Simulation summary

When trigonal NbMo₂ (space group P-3m1) is calculated with PET-OMat-S (machine-learned potential), the stiffness matrix element C44 is 99.72 GPa, the Poisson's ratio (Hill) is 0.338, the longitudinal sound velocity vl (polycrystalline) is 5.928 km/s, the transverse sound velocity vt of the polycrystalline aggregate is 2.934 km/s and the θD^el is 384.9 K.
When InGaO3 (space group R3c) is calculated with MACE-MPA-0 (machine-learned potential), the stiffness matrix element C44 is 64.38 GPa, the Poisson's ratio (Hill) is 0.308, the longitudinal sound velocity vl (polycrystalline) is 6.180 km/s, the transverse sound velocity vt of the polycrystalline aggregate is 3.257 km/s and the θD^el is 481.3 K.
We ran MACE-MPA-0 (machine-learned potential) on trigonal YLuAl₂O₆ (space group P-3m1) and found that its stiffness matrix element C44 is 138.6 GPa.
When rhombohedral GaAlS₃ (space group R-3) is calculated with SevenNet-l3i5 (machine-learned potential), the stiffness matrix element C44 is 17.88 GPa, the Poisson's ratio (Hill) is 0.362, the longitudinal sound velocity vl (polycrystalline) is 5.979 km/s, the transverse sound velocity vt of the polycrystalline aggregate is 2.782 km/s and the θD^el is 355.2 K.
We ran PET-MAD-S 1.6 (machine-learned potential) on tetragonal CGeSi₁₄ (space group P-42m) and found that its stiffness matrix element C44 is 77.25 GPa.
When Mn2NiGaN (space group P4/mmm) is calculated with SevenNet-l3i5 (machine-learned potential), the stiffness matrix element C44 is 32.75 GPa.
When tetragonal Ag₂TaNbO₆ (space group P4/m) is calculated with MACE-MPA-0 (machine-learned potential), the stiffness matrix element C44 is 56.11 GPa.
When tetragonal Hf₃WCN₃ (space group P4mm) is calculated with PET-OMAD-S (machine-learned potential), the stiffness matrix element C44 is 94.42 GPa, the Poisson's ratio (Hill) is 0.282, the longitudinal sound velocity vl (polycrystalline) is 5.621 km/s, the transverse sound velocity vt of the polycrystalline aggregate is 3.097 km/s and the θD^el is 459.0 K.
When trigonal Hg₆SSe₄Te (space group P3m1) is calculated with Stillinger-Weber (force field), the stiffness matrix element C44 is 16.66 GPa, the Poisson's ratio (Hill) is 0.345, the longitudinal sound velocity vl (polycrystalline) is 3.024 km/s, the transverse sound velocity vt of the polycrystalline aggregate is 1.472 km/s and the θD^el is 161.3 K.
We ran PET-OMat-S (machine-learned potential) on hexagonal ordered Ge₁.₅Sn₁.₅N₄ (space group P-6) and found that its stiffness matrix element C44 is 40.91 GPa, its Poisson's ratio (Hill) is 0.273, its Vickers hardness HV from an empirical formula is 7.516 GPa, its longitudinal sound velocity vl (polycrystalline) is 5.360 km/s, its transverse sound velocity vt of the polycrystalline aggregate is 2.995 km/s and its θD^el is 405.5 K.
We ran SevenNet-l3i5 (machine-learned potential) on trigonal Ru₃CoAl₆ (space group P3m1) and found that its stiffness matrix element C44 is 44.51 GPa.
When rhodium (Rh) is calculated with DFT-PBEsol, the stiffness matrix element C44 is 207.1 GPa. In the lab, Rh (Fm-3m) shows a C44 of 184 GPa (fcc, 300 K).
We ran optB88-vdW on tetragonal CsKHCl (space group P4mm) and found that its stiffness matrix element C44 is -0.01 GPa.
When CdHgZn2Se4 (space group P3m1) is calculated with PET-OMAD-S (machine-learned potential), the stiffness matrix element C44 is 17.12 GPa.
We ran EAM (force field) on L10 NiPt (space group P4/mmm) and found that its stiffness matrix element C44 is 87.46 GPa, its Poisson's ratio (Hill) is 0.378, its longitudinal sound velocity vl (polycrystalline) is 4.171 km/s, its transverse sound velocity vt of the polycrystalline aggregate is 1.849 km/s and its θD^el is 267.0 K.
We ran SevenNet-l3i5 (machine-learned potential) on tetragonal Ti₂Rh₅Ni₂Al₅ (space group P4mm) and found that its stiffness matrix element C44 is 74.77 GPa.
We ran MACE-MPA-0 (machine-learned potential) on trigonal InAlPSb (space group P3m1) and found that its stiffness matrix element C44 is 22.33 GPa.
We ran DFT-PBEsol on cubic ZrZn₃ (space group Pm-3m) and found that its stiffness matrix element C44 is 78.88 GPa, its Poisson's ratio (Hill) is 0.295, its longitudinal sound velocity vl (polycrystalline) is 4.907 km/s, its transverse sound velocity vt of the polycrystalline aggregate is 2.646 km/s and its θD^el is 348.3 K.
When La2ScAlO6 (space group R-3) is calculated with SevenNet-l3i5+D3(BJ) (machine-learned potential), the stiffness matrix element C44 is 64.78 GPa.
We ran MACE-MPA-0 (machine-learned potential) on CdBi2O6 (space group P42/mnm) and found that its stiffness matrix element C44 is 38.36 GPa, its Poisson's ratio (Hill) is 0.316, its longitudinal sound velocity vl (polycrystalline) is 4.590 km/s, its transverse sound velocity vt of the polycrystalline aggregate is 2.380 km/s and its θD^el is 323.9 K.
We ran DFT-r2SCAN on hexagonal WSi2 (space group P6422) and found that its stiffness matrix element C44 is 155.1 GPa, its Poisson's ratio (Hill) is 0.218, its longitudinal sound velocity vl (polycrystalline) is 6.783 km/s, its transverse sound velocity vt of the polycrystalline aggregate is 4.075 km/s and its θD^el is 565.8 K. Experiment gives WSi2 (I4/mmm) a Poisson's ratio of 0.15 (single crystal, ultrasonic pulse echo at room temperature) and a Debye temperature of 625 K (single crystal, from elastic constants, from pulse-echo elastic constants at room temperature).
When ScAl3O6 (space group R3) is calculated with SevenNet-0 (machine-learned potential), the stiffness matrix element C44 is 104.3 GPa, the Poisson's ratio (Hill) is 0.277, the longitudinal sound velocity vl (polycrystalline) is 9.414 km/s, the transverse sound velocity vt of the polycrystalline aggregate is 5.232 km/s and the θD^el is 820.5 K.
When rhombohedral CsCrS₂ (space group R-3m) is calculated with MACE-MPA-0 (machine-learned potential), the stiffness matrix element C44 is 29.54 GPa, the Poisson's ratio (Hill) is 0.249, the longitudinal sound velocity vl (polycrystalline) is 4.483 km/s, the transverse sound velocity vt of the polycrystalline aggregate is 2.591 km/s and the θD^el is 301.5 K.
We ran PET-OMat-S (machine-learned potential) on tetragonal AuCuBi (space group P4/nmm) (remark: doubtful: it relaxed to a cell whose proportions differ from the given one's by over 8%) and found that its stiffness matrix element C44 is 22.51 GPa.